First-principles data

Within GGA-PBE, CaCu2O2 (calcium copper oxide) in I41/amd, tetragonal (+2% biaxial strain in the (001) plane) is found to have a strain energy Es of 1.294 meV per atom.
Experiment gives HfC (B1 NaCl, Fm-3m) a shear modulus of 195 GPa (298 K). Experiment gives HfC (Fm-3m) a Young's modulus of 400 GPa (293 K). zinc-blende hafnium carbide in F-43m, cubic was studied in LDA, where its VRH shear modulus G equals 24.77 GPa, its E_Hill equals 70.92 GPa, its single-crystal elastic constant C11 equals 182.2 GPa, its single-crystal elastic constant C12 equals 168.9 GPa and its single-crystal elastic constant C44 equals 54.78 GPa.
Within PBE+D3(BJ), 1T-platinum ditelluride (remark: doubtful) is found to have an average Fermi velocity of 5.584 10⁵ m/s.
Within GGA-PBEsol, VTaO4 (vanadium tantalum oxide) in I-4m2, tetragonal (spins alternating (110) planes) is found to have a net spin moment of 0.0 μB/atom.
KCr3O8 in C2/m (spins alternating (010) planes) was studied in PBE0, where its calculated VBM–CBM gap equals 3.4 eV.
ScBi2FeO6 in R3 was studied in GGA-PBEsol (remark: doubtful: it includes the strain energy of another functional's geometry), where its ΔEf equals -1.8 eV atom⁻¹.
Experimentally, AlCl3 (C2/m) has a volume of 22.09 Å³/atom (diffraction). Within PET-OMat-S+D3(BJ) (machine-learned potential), aluminum chloride (AlCl3) in R-3c, rhombohedral is found to have an average volume per atom of 20 A^3/atom.
ordered NbS0.75Se1.25 in P3m1, trigonal (+3% biaxial strain in the (0001) plane) was studied in GGA-PBE (remark: doubtful: the average over energy may be far from the value at the Fermi level itself, and can even change the other way), where its electronic density of states near the Fermi level (within about 0.4 eV) equals 0.739 states/eV per atom.
Within GGA-PBE, V5Mn2B7 (vanadium manganese boride) in Cmmm, orthorhombic is found to have an average volume per atom of 10 A^3/atom.
Within GGA-PBE, HgSnSeTe in Ima2, orthorhombic (at 1.5 GPa) is found to have a maximum distance from Se to its first-shell neighbors of 2.978 angstrom and a volume strain εV of -7.273 %.
ordered Cd0.5Zn0.5SnO3 in R3, rhombohedral (-0.5% biaxial strain in the (0001) plane) was studied in GGA-PBE, where its average volume per atom equals 13 A^3/atom.
the Lu-Co-Zn-Pb compound Lu2CoZn4Pb4 in Pmm2, orthorhombic was studied in LAK, where its calculated VBM–CBM gap equals 0.0 eV.